Computed values

According to DD-RSH-CAM, BaAl2O4 (Ama2) (-1% biaxial strain in the (001) plane) has a theoretical energy gap of 7.79 eV. When BaAl2O4 (P63) is measured, the optical gap is 6.5 eV (roughly, at 10 K, by ultraviolet excitation spectroscopy, on a powder).
At the HSE06 level, Nb (-0.75% uniaxial strain along [001]) shows a theoretical energy gap of 0.00 eV. In the lab, unstrained Nb (Im-3m) shows a band gap of 0 eV (a metal, no gap).
According to QSGW, ZnGeO3 (R-3) (on the lattice of ZnSnO3) has a theoretical energy gap of 4.08 eV.
According to optB86b-vdW, Cs3InP2 (Ibam) has a theoretical energy gap of 0.55 eV.
At the HSE06 level, GaAl6N3As4 (R3m) shows a theoretical energy gap of 0.00 eV.
According to HSE06, HfPtSi (P-62m) has a theoretical energy gap of 0.00 eV.
According to HSE06, CdMn2TiO6 (R3) (on the lattice of CdMn2SnO6) has a theoretical energy gap of 2.22 eV.
At the HSE12 level, W2Ru (P4/mmm) (on the lattice of Ta2Ru) shows a theoretical energy gap of 0.00 eV.
According to MN15-L, Y3Ag2In (P4/mmm) has a theoretical energy gap of 0.00 eV.
According to RS-DDH, Ca2MgSe3 (Immm) has a theoretical energy gap of 3.55 eV.
At the LDA level, β-V2O5 (-1.2% uniaxial strain along [100]) shows a theoretical energy gap of 1.33 eV. Experimentally, unstrained V2O5 (Pmmn) has an optical gap of 2.31 eV (powder, diffuse reflectance).
At the HSE06 level, CaRuGa2 (P4/mmm) shows a theoretical energy gap of 0.00 eV.
At the DSH level, Au2ZnSiSe2S2 (C2) (on the lattice of Ag2ZnSiSe2S2) shows a theoretical energy gap of 1.97 eV.
According to LDA, Zr6ScGa2P3 (C2/m) has a theoretical energy gap of 0.00 eV.
At the PBEsol level, TiAuZnIn (F-43m) shows a theoretical energy gap of 0.00 eV.
At the r²SCANh level, Cs2MoF5 (P4/mmm) (+1.5% biaxial strain in the (001) plane) (remark: not the ground state) shows a theoretical energy gap of 3.07 eV.
At the DD-RSH-CAM level, Cd2MgHg2ZnS6 (Cm) (-2% biaxial strain in the (001) plane) shows a theoretical energy gap of 2.30 eV.
At the r2SCAN level, In2SnGeAs2 (P1) shows a theoretical energy gap of 0.00 eV.
According to optB86b-vdW, CaNiN (P4_2/mmc) has a theoretical energy gap of 0.00 eV.
At the r²SCANh level, Ba2LaFeO6 (Fm-3m) (remark: not the ground state) shows a theoretical energy gap of 1.83 eV.
According to DD-r²SCANH, ordered Cd0.5Hg0.25Zn0.25S (P-4m2) has a theoretical energy gap of 2.10 eV.
At the LDA level, YMo2Al4 (I4/mmm) shows a theoretical energy gap of 0.00 eV.
According to PBEsol+U, spinel ZnGa2O4 (Fd-3m) has a theoretical energy gap of 2.70 eV.
According to HSE06, Ge2MnTe4 (C2/m) has a theoretical energy gap of 0.00 eV.
At the SCAN level, ordered Na0.5K0.5Se0.5S0.5 (P3m1) shows a theoretical energy gap of 0.85 eV.
At the HSE06 level, InSn (P4/mmm) (at 3 GPa) shows a theoretical energy gap of 0.00 eV. As measured, InSn (phase not stated) at ambient pressure has a band gap of 0 eV (a metal, no gap).
At the HSE06 level, CrCu3Te3Se (R3m) shows a theoretical energy gap of 0.00 eV.
At the HSE12s level, SnGe4Si (Imm2) (at 4.5 GPa) shows a theoretical energy gap of 0.69 eV.
At the HSEsol+SOC level, Mg2GeZn2O5 (R3m) shows a theoretical energy gap of 1.20 eV.
At the DD-RSH-CAM level, MgAg2SiSe4 (I-4) shows a theoretical energy gap of 2.62 eV.
At the HSE06+D3(BJ) level, Nb2O2IBr3 (P1) (+2% uniaxial strain along [010]) shows a theoretical energy gap of 1.71 eV.
At the r²SCAN+SOC level, In2NAs (Pmc21) (on the lattice of In2NP) shows a theoretical energy gap of 0.00 eV.